DFT results

With r2SCAN, we obtain for SrB2O4 (C2) a calculated bandgap of 5.64 eV. With HSE06, we obtain for Sn2Ru4TaY (I41/amd, no. 141) a calculated bandgap of 0.46 eV. With G0W0 with spin-orbit coupling, we obtain for ZnB2S4 (I-4, no. 82) a calculated bandgap of 4.11 eV. With HSE06, we obtain for Nb3Ta3Ce2S12 (P-62m, no. 189) a calculated bandgap of 1.04 eV. Calculations on 3C-carborundum (F-43m, no. 216) with HSE06 yield a calculated bandgap of 2.22 eV. Measurements on SiC (F-43m) find a band gap of 2.2 eV (3C, bulk). With HSE06, we obtain for In2SeS2 (I41md) a calculated bandgap of 2.70 eV. Calculations on W2TaC2 (R-3m, no. 166) with r2SCAN yield a calculated bandgap of 0.00 eV. With HSE06, we obtain for dimagnesium plumbide (Mg2Pb) (P42/mnm, no. 136) a calculated bandgap of 0.00 eV. With HSE06, we obtain for HfRa2O4 (I4/mmm, no. 139) a calculated bandgap of 4.79 eV. Calculations on ordered Zr0.75Ti0.25O2 (P21, no. 4) with DD-r2SCANH with spin-orbit coupling yield a calculated bandgap of 4.50 eV. Calculations on NaCdBSe3 (P-1) with r2SCANh yield a calculated bandgap of 2.72 eV. With r2SCAN, we obtain for MgC2 (P42/mnm) a calculated bandgap of 2.91 eV. Calculations on CuLuO3 (Pnma, no. 62) with r2SCAN+U yield a calculated bandgap of 1.17 eV. With TASK, we obtain for Na2ScInS4 (R-3m) a calculated bandgap of 2.85 eV. Calculations on ScSe2 (C2/m, no. 12) with evGW0 yield a calculated bandgap of 1.51 eV. With r2SCAN+rVV10, we obtain for Mg5OS4 (P3m1) a calculated bandgap of 2.33 eV. Calculations on tetragonal TlF (P4/nmm) with rev-vdW-DF2 yield a calculated bandgap of 2.38 eV. Calculations on Sr2Sb2O5 (P21/m, no. 11) with HSE06 yield a calculated bandgap of 3.08 eV. With r2SCAN+U+rVV10, we obtain for Co2K2O5 (Cmce, no. 64) a calculated bandgap of 1.87 eV. With r2SCAN+D4, we obtain for copper ditelluride (CuTe2) (P-3m1, no. 164) a calculated bandgap of 0.00 eV. Measurements on CuTe2 (Pa-3) find a band gap of 0 eV (a metal, no gap). Calculations on NaLiMnBi3 (P4/nmm) with r2SCAN+rVV10 yield a calculated bandgap of 0.00 eV. With HSE06, we obtain for ScHS (I41md, no. 109) a calculated bandgap of 2.77 eV. With HSE06, we obtain for BeZnSnGeAs4 (I-4) a calculated bandgap of 1.43 eV. With r2SCAN+rVV10, we obtain for CuCdSnGeSiAs5 (P1) a calculated bandgap of 0.23 eV. Calculations on UBiBaKO7 (Ama2, no. 40) with HSE06 yield a calculated bandgap of 2.84 eV. With an optimally tuned hybrid with spin-orbit coupling, we obtain for GaCsTe2 (C2/c, no. 15) a calculated bandgap of 2.52 eV. Calculations on Li2GaGeO3N (Pmn21) with HSE06 yield a calculated bandgap of 3.38 eV. Calculations on Li2SnMoO6 (R3) with r2SCAN+U yield a calculated bandgap of 2.71 eV. With HSE06, we obtain for Au2InGaTe4 (I-4) a calculated bandgap of 1.54 eV. With r2SCANh, we obtain for Al9Mg5YC10 (Cm, no. 8) a calculated bandgap of 2.21 eV. Calculations on SnMgCs2Te4 (C2/c, no. 15) with HSE06 yield a calculated bandgap of 1.42 eV. With GW (G0W0 from r2SCAN), we obtain for Si2O(BO3)2 (C2) a calculated bandgap of 9.58 eV.